First-principles data

mBJ run on rhombohedral NbTaLi₂O₆ (R3̄), -1% biaxial strain in the (0001) plane finished: electron effective mass m* = 0.80 m0
LAK run on monoclinic IrTaO₄ (P2₁/c) finished: cell volume per atom = 12 Å^3/atom
MACE-MPA-0+D3(BJ) (machine-learned potential) run on orthorhombic TiBaO₂S (Pmm2), -2.4% biaxial strain in the (010) plane (remark: without LO-TO splitting) finished: ω_max(Γ) = 701 cm-1
PBE+D3(BJ) run on CuAu-ordered AlGaN₂ (P4̄m2) finished: single-crystal elastic constant C13 = 145.0 GPa, single-crystal elastic constant C33 = 268.3 GPa, single-crystal elastic constant C44 = 160.9 GPa, Voigt-Reuss-Hill Poisson ratio ν_VRH = 0.253, Vickers hardness H_V from an empirical formula = 16.82 GPa, v_L (polycrystal) = 8.468 km s⁻¹
PET-OMAD-S (machine-learned potential) run on monoclinic WTa₂C₃ (C2/m) finished: cell volume per atom = 11 Å^3/atom
DFT-PBEsol run on YCl3 (P63/m) finished: cell volume per atom = 23 Å^3/atom [experiment: YCl3 (C2/m): volume 31.05 Å³/atom (diffraction)]
PET-OMAD-S (machine-learned potential) run on hexagonal Ca₄Cd₄As₃PCl₄ (P6̄m2), +1% biaxial strain in the (0001) plane finished: E_strain = 2.148 meV per atom, average in-plane stress (σ_xx + σ_yy)/2 (tensile > 0) = 1.194 GPa
Stillinger-Weber (force field) run on trigonal HgCd₂S₂Se (P3m1) finished: cell volume per atom = 26 Å^3/atom
PW91 run on B1 indium nitride (remark: doubtful) finished: average DOS within approximately ±0.2 eV of the Fermi level = 0.016 states/eV per atom
DFT (r2SCAN) run on monoclinic magnesium tungstate, -2% biaxial strain in the (010) plane finished: cell volume per atom = 11 Å^3/atom [experiment: unstrained MgWO4 (P2/c): volume 11.00 Å³/atom (diffraction)]
DFT-PBEsol run on In3GaP3As (Pmm2), -1.2% biaxial strain in the (001) plane finished: E_strain = 2.280 meV per atom, average in-plane stress (σ_xx + σ_yy)/2 (tensile > 0) = -1.171 GPa
B3LYP run on TiSiO4 (P21), on the lattice of SiGeO4 finished: computed direct gap E_g,dir = 6.298 eV